| Compound | Symmetry | System | Functional | Remark | Average volume per atom [A^3/atom] | measured |
|---|---|---|---|---|---|---|
| cubic hafnium dodecaboride | Fm-3m, no. 225 | - | PET-OMat-S (machine-learned potential) | - | 7.7 | - |
| rocksalt silver monoiodide | - | +1.6% (001) biaxial strain | GFN1-xTB (tight binding) | - | 29.5 | unstrained AgI (P6mm): volume 34.45 Å³/atom (diffraction) |
| cubic manganese gallium nitride | Pm-3m, no. 221 | ferromagnetic order | DFT (PBE) | - | 10.7 | Mn3GaN (Pm-3m): volume 11.85 Å³/atom (diffraction) |
| B2 TiCo | - | -2.25% [111] uniaxial strain | DFT (PBE) | doubtful | 13.0 | - |
| Heusler TaRu2Al | - | - | DFT (PBEsol) | - | 14.4 | - |
| orthorhombic F7 Hf1 Mn1 Na1 | Cmcm, no. 63 | - | PBE+U | - | 14.8 | - |
| cubic O6 Sn1 Sr2 Zr1 | Fm-3m, no. 225 | - | DFT (PBEsol) | - | 13.7 | - |
| Ge2ZrSnO6 | Fm-3m | - | MACE-MPA-0 (machine-learned potential) | - | 13.8 | - |
| orthorhombic Ni1 Pt1 Zr2 | Amm2, no. 38 | -1.5% (001) biaxial strain | DFT (PBEsol) | - | 17.3 | - |
| rhombohedral ordered PbSe0.4Te0.6 | R3m, no. 160 | - | PET-MAD-S 1.6 (machine-learned potential) | doubtful: it relaxed to a cell whose proportions differ from the given one's by over 8% | 43.2 | - |
| rhombohedral Cd1 O6 Sn2 Zn1 | R3, no. 146 | +3.6% [0001] uniaxial strain | PET-MAD-S 1.6+D3(BJ) (machine-learned potential) | - | 12.3 | - |
| tetragonal C1 Cd2 Rb4 S2 | P4/mmm, no. 123 | at 1.5 GPa | PET-OMAD-S (machine-learned potential) | - | 26.7 | - |
| WMoS2Se2 | P3m1 | +2% uniaxial strain along [11-20] | PET-OMat-S+D3(BJ) (machine-learned potential) | - | 18.9 | - |
| trigonal ordered Mg0.25Zn0.75O | P3m1, no. 156 | -2% (0001) biaxial strain | rigid-ion Morse (force field) | - | 11.6 | - |
| monoclinic Ge1 N4 Si1 Zn2 | Pc, no. 7 | +2.4% [001] uniaxial strain | DFT (PBEsol) | - | 10.9 | - |
| VCo2NiSi2 | Pmn21 | - | DFT (PBE) | - | 11.7 | - |